| Formula | Space group | Case | Theory | Calculated energy gap [eV] | measured |
|---|---|---|---|---|---|
| BeHg3S4 | I-42m | +0.5% biaxial strain in the (001) plane | evGW0@r2SCAN | 1.37 | - |
| rhombohedral KLuTe2 | R-3m, no. 166 | - | DD-r2SCANH | 2.55 | - |
| MgCdSi2Sb3P | P1 | - | HSE06 | 1.34 | - |
| cubic niobium iron antimonide | F-43m, no. 216 | (001) in-plane biaxial strain of -2% | HSE06 | 1.16 | unstrained NbFeSb (F-43m): band gap 0.41 eV (room-temperature FTIR reflectance) |
| hexagonal calcium sulfide | P63/mmc, no. 194 | ε_[11-20] = -1%, uniaxial | DD-PBE0 | 3.95 | unstrained CaS (Fm-3m): band gap 4.4 eV |
| monoclinic Mg2La2CuAgP4 | Cm, no. 8 | - | HSE12 | 1.36 | - |
| monoclinic ordered CaHf0.5Zr0.5Sb0.5P1.5 | Pm, no. 6 | - | r²SCAN | 0.00 | - |
| tetragonal TaZn3 | P4/mmm, no. 123 | - | LDA | 0.00 | - |
| tetragonal HfTaIn4 | P4/mmm, no. 123 | (001) in-plane biaxial strain of -1% | MS2 | 0.00 | - |
| orthorhombic ordered Ga0.5Al0.5Sb | Pmm2, no. 25 | - | HSE06 | 1.28 | - |
| KTaO3 | Pm-3m | - | LAK | 2.80 | band gap 3.5 eV (perovskite, approximate) |
| cubic boron arsenide | - | (110) in-plane biaxial strain of +2% | GLLB-SC | 1.55 | unstrained BAs (zincblende, F-43m): band gap 1.83 eV (single crystal, UV-Vis transmission) |
| alpha-Ti | P63/mmc | +5.4% shear strain between [0001] and [11-20] | HSE06 | 0.00 | unstrained Ti (P63/mmc): band gap 0 eV (a metal, no gap) |
| monoclinic KAsF4 | C2, no. 5 | - | LDA | 4.65 | - |
| Ga3AlP4 | Pmm2 | - | rVV10 | 1.59 | - |
| cubic Ti3SnO8 | P-43m, no. 215 | - | HSE06 | 3.92 | - |
| monoclinic LiTa3O8 | Cm, no. 8 | - | DD-r2SCANH | 5.35 | - |
| hexagonal CrC2 | P6/mmm, no. 191 | in the CrB2 lattice | HSE06 | 0.00 | - |
| tetragonal La2InSn | P4/mmm, no. 123 | - | r²SCAN | 0.00 | - |
| CaAgPtGe2 | I-4m2 | - | PBEsol | 0.00 | - |
| rhombohedral ordered Hg0.25Zn0.75S0.5Te0.5 | R3m, no. 160 | - | optB86b-vdW | 0.00 | - |
| monoclinic CsKPdO2 | C2/m, no. 12 | - | HISS | 4.14 | - |
| GaSb | P42/mnm | - | evGW0@r2SCAN | 0.67 | GaSb (zincblende, F-43m): band gap 0.73 eV (300 K) |
| hexagonal SrCuBi | P-6m2, no. 187 | - | HSE06 | 0.00 | - |